With vdW-DF3-opt1, we obtain for BaCaCu2Ga2 [P-3m1] a ΔHf of -0.31 eV atom⁻¹.
Experimentally, BiSeBr (Pnma) has a highest zone-centre phonon of 180 cm⁻¹ (film, Raman). Calculations on BiSeBr [P63mc] with rVV10 (remark: without LO-TO splitting) yield an ω_max(Γ) of 180 cm^-1.
Experiment gives unstrained Bi2Se3 (rhombohedral tetradymite, R-3m) a band gap of 0.22 eV (10 K, luminescence). Calculations on Bi2Se3 [P21/m] (-4.5% biaxial strain in the (100) plane, other dimensions held) with DFT-HSE06 yield a computed direct band gap of 1.378 eV, an energy difference ΔE with respect to the unstrained lattice of 32.55 meV/atom and an average of the two in-plane principal stresses (tension taken as positive) of -3.909 GPa.
With DFT-PBEsol, we obtain for Ta₂O₅ [C2/m] (-2% biaxial strain in the (100) plane) an energy difference ΔE with respect to the unstrained lattice of 6.034 meV/atom and an average of the two in-plane principal stresses (tension taken as positive) of -2.723 GPa.